Crystal  Symmetry  Case  Method  Remark  Result  measured
chromium nitride (CrN)  #187  [1-100]–[11-20] shear strain: +2.25%  DFT-PBE  -  theoretical bandgap energy 0.00 eV  -
Pd5CoBr2  -  2D form  DFT-PBE  -  net magnetic moment μ 0.53 μB per atom  -
InSc2N3  #139  +0.75% [110] uniaxial strain  DFT-PBEsol  -  theoretical smallest direct gap 0.478 eV  -
Al4GaInAs6  #156  using the InGaAl4P6 cell parameters  PBE0@PBE  -  theoretical smallest direct gap 2.591 eV  -
HgCd5S2Se4  #156  +2.4% isotropic strain within the (0001) plane  PET-OMAD-S (machine-learned potential)  -  strain energy Es 8.139 meV/atom; direction-averaged in-plane stress σip (positive for tension) 1.965 GPa  -
TiSnBa2O6  #123  -  DFT-PBE  doubtful  directional harmonic mean hole mass ⟨1/mh*⟩⁻¹ 1.305 m_0  -
SnWSe4  P2/m  at 2 GPa  rev-vdW-DF2  -  largest Sn–ligand distance in the first coordination shell 2.793 Å; change in cell volume -4.711 %  -
nonacobalt octasulfide (Co9S8)  #225  +0.75% isotropic strain within the (110) plane  DFT (r2SCAN)  -  average DOS within approximately ±0.4 eV of the Fermi level 0.422 states/eV per atom; strain energy Es 1.090 meV/atom; direction-averaged in-plane stress σip (positive for tension) 1.886 GPa  -
HgZnSe2  P3m1  on the lattice of HgZnS2  PW91  -  theoretical bandgap energy 0.17 eV  -
Li2O  Fm-3m  +3.6% biaxial strain in the (001) plane  rigid-ion Morse (force field)  without LO-TO splitting  maximum zone-center phonon frequency (no LO-TO splitting) 513 cm-1  unstrained Li2O (antifluorite, Fm-3m): highest zone-centre phonon = 520 cm⁻¹ (powder, Raman spectroscopy)
FeCo  #8  +0.8% [100] uniaxial strain  MACE-MPA-0 (machine-learned potential)  -  strain energy Es 0.366 meV/atom; uniaxial stress σ (positive in tension) 1.268 GPa  -
MnFePtAl  F-43m  -  revPBE  -  net magnetic moment μ 1.01 μB per atom  -
ZrBa2Te4  #139  -1.6% isotropic strain within the (001) plane  DFT-PBEsol  -  V/N 36.6 Å³/atom  -
6H-silicon carbide  #186  initial space group P63mc, form 2  DFT-PBEsol  -  theoretical smallest direct gap 3.027 eV  SiC (3C, F-43m): smallest direct gap = 6.0 eV (298 K)
silica (SiO2)  #139  -  Vashishta (force field)  -  V/N 17.4 Å³/atom  SiO2 (P3221): volume = 12.55 Å³/atom (diffraction)
tungsten sulfoselenide (WSeS)  -  2D form  DFT-PBE  -  average nearest-neighbor distance 2.460 Å; distance between the outermost atomic planes 3.467 Å; length of lattice vector a 5.629 Å; mean distance between the tungsten site and the 6 closest atoms 2.485 Å  -
MnPtGa  F-43m  -  DFT-PBE  not the ground state  frequency of the lowest Γ-point optical mode (negative values denote imaginary frequencies) 153.6 cm-1  -
PtP2  C2/c  on the lattice of NiP2  DFT-PBEsol  doubtful: the gap is so narrow that the bands may be crossed or inverted  theoretical bandgap energy 0.04 eV  -
ZnNi4La  #187  -  DFT (r2SCAN)  -  V/N 14.6 Å³/atom  -
Nb3HfSe8  #65  -  MACE-MPA-0 (machine-learned potential)  without LO-TO splitting  maximum zone-center phonon frequency (no LO-TO splitting) 220 cm-1  -
phosphorus (P)  #64  -  optB86b-vdW  without LO-TO splitting  maximum zone-center phonon frequency (no LO-TO splitting) 456 cm-1  highest zone-centre phonon = 467 cm⁻¹ (orthorhombic A17 black phosphorus, Raman)
BiLiO2  #99  +3% isotropic strain within the (100) plane  PBE+D3(BJ)  -  V/N 14.1 Å³/atom  unstrained BiLiO2 (Ibam): volume = 14.51 Å³/atom (diffraction)
cubic perovskite CaSnO3  Pm-3m  -  DFT-PBE  -  V/N 13.3 Å³/atom  volume = 10.97 Å³/atom (diffraction)
CuNiCo  #8  -  DFT-PBEsol  -  length of lattice vector a 9.117 Å; unit-cell edge length b 2.459 Å; c 5.941 Å; density 9.367 g/cm3; average nearest-neighbor distance 2.421 Å; β (conventional cell) 105.3 deg  -
NbLi7O6  #146  +3% isotropic strain within the (10-10) plane  DFT-PBE  -  theoretical smallest direct gap 3.890 eV  -
ordered ZnSn0.25Ge0.25Si0.5N2  #1  -  DFT-PBE  -  directional harmonic mean hole mass ⟨1/mh*⟩⁻¹ 0.635 m_0  -
ordered In0.5Ga0.5P0.5As0.5  #25  -  GW (G0W0 from PBEsol)  -  theoretical bandgap energy 0.95 eV  -
ordered Cd0.25Zn0.75Se0.5Te0.5  #6  pressurized to 1.5 GPa  DFT (r2SCAN)  -  electron effective mass m* 0.11 m_0  -
copper(I) tetrabromoaluminate (CuAlBr4)  #65  -  PBE+D3(BJ)  -  density 4.612 g/cm3; average nearest-neighbor distance 2.519 Å; length of lattice vector a 8.374 Å; unit-cell edge length b 9.461 Å; c 3.727 Å; mean first-shell distance ⟨R⟩ for the Br site 2.534 Å  -
gallium(II) sulfide (GaS)  -  2D form, uniaxial strain εxx = -1.6%, x ∥ shortest lattice vector  HSE06@PBE  -  theoretical smallest direct gap 3.847 eV  -
β′-ZnCu  -  -  DFT-PBE  -  average DOS within approximately ±0.2 eV of the Fermi level 0.252 states/eV per atom; mean Fermi speed 12.84 10⁵ m/s; G_Hill 32.65 GPa; Hill Young's modulus EH 89.47 GPa; C11 122.3 GPa; C12 111.0 GPa  shear modulus = 36.9 GPa (298 K, Hill average of single-crystal elastic constants, ultrasonic), C11 = 129 GPa (298 K, adiabatic), C12 = 109.1 GPa (beta-brass, single crystal, 298 K, ultrasonic pulsing); ZnCu (bcc): Young's modulus = 98.067 GPa (polycrystal)
lanthanum hexaboride (LaB6)  #221  -  MS2  -  average DOS within approximately ±0.2 eV of the Fermi level 0.126 states/eV per atom  -